Task: estimate the r2SCAN+rVV10 result for W2TiGeSi5 (I4mm) ((001) biaxial strain, ε∥ = +3%, ε⊥ = 0).
Answer: mean density of states in a window of roughly ±0.2 eV centred on EF 0.241 states/eV per atom

Task: estimate the r2SCAN+rVV10 result for Au5Ag2 (R-3m) (+0.75% biaxial strain in the (0001) plane).
Answer: mean density of states in a window of roughly ±0.2 eV centred on EF 0.274 states/eV per atom

Q: What does vdW-DF-C09 give for L10 PtPd (P4/mmm) (-1% biaxial strain in the (001) plane)?
A: The mean density of states in a window of roughly ±0.2 eV centred on EF is 1.808 states/eV per atom, the energy difference ΔE with respect to the unstrained lattice is 2.575 meV atom⁻¹ and the half-trace of the in-plane stress tensor (compression negative) is -2.600 GPa.

Q: What does PW91 give for B2 ScRu (Pm-3m) (+0.75% (001) biaxial strain)?
A: The mean density of states in a window of roughly ±0.2 eV centred on EF is 0.951 states/eV per atom and the average Fermi velocity is 5.008 10⁵ m/s.

Q: What does PBEsol give for HfNb4C2N3 (R3m)?
A: The mean density of states in a window of roughly ±0.2 eV centred on EF is 0.328 states/eV per atom.

Task: estimate the PBE result for ordered MnSe0.5Te0.5 (P-6m2) ((11-20) biaxial strain, ε∥ = +1%, ε⊥ = 0) (remark: doubtful).
Answer: mean density of states in a window of roughly ±0.2 eV centred on EF 0.073 states/eV per atom

Task: estimate the PBEsol result for SnSi4CGe4 (Cm).
Answer: mean density of states in a window of roughly ±0.2 eV centred on EF 0.079 states/eV per atom

Q: What does PBE give for Ga2AlNAs2 (P3m1)?
A: The mean density of states in a window of roughly ±0.2 eV centred on EF is 0.105 states/eV per atom.

Q: What does r2SCAN give for NiCo5Pd2 (P3m1) (-1.5% biaxial strain in the (0001) plane)?
A: The mean density of states in a window of roughly ±0.2 eV centred on EF is 0.766 states/eV per atom, the degree of spin polarisation around EF is -60.65 % and the maximum local spin moment is 2.003 μB.

Task: estimate the PBE+D3(BJ) result for InGaBiI (P63mc) (remark: doubtful).
Answer: mean density of states in a window of roughly ±0.2 eV centred on EF 0.080 states/eV per atom

Q: What does r2SCAN give for a 2D slab of TaO2?
A: The mean density of states in a window of roughly ±0.2 eV centred on EF is 0.845 states/eV per atom.

Q: What does PBEsol give for RuIrNiAl3 (P4mm)?
A: The mean density of states in a window of roughly ±0.2 eV centred on EF is 0.282 states/eV per atom.

Q: What does revTPSS give for Zr2MoRu3Si3 (Amm2)?
A: The mean density of states in a window of roughly ±0.2 eV centred on EF is 0.566 states/eV per atom.

Q: What does PBE give for Sr2Co2O5 (P4/mmm) (spins alternating (100) planes)?
A: The mean density of states in a window of roughly ±0.2 eV centred on EF is 0.848 states/eV per atom, the degree of spin polarisation around EF is 27.34 %, the maximum local spin moment is 2.059 μB and the E − E(FM start) is 174.4 meV per Co atom.
In the lab, SrCoO2.5 (Ima2) shows an ordered moment of 3.12 μB (for Co, give or take 0.13, the larger of two, on the octahedral site, at 10 K, by neutron diffraction, on a powder).

Q: What does SCAN give for eta-AuSn4 (Ccce) ((010) biaxial strain, ε∥ = +1.5%, ε⊥ = 0)?
A: The mean density of states in a window of roughly ±0.2 eV centred on EF is 0.433 states/eV per atom, the energy difference ΔE with respect to the unstrained lattice is 5.345 meV atom⁻¹ and the half-trace of the in-plane stress tensor (compression negative) is 1.824 GPa.

Q: What does PBEsol give for C15 ZrCr2?
A: The mean density of states in a window of roughly ±0.2 eV centred on EF is 0.655 states/eV per atom.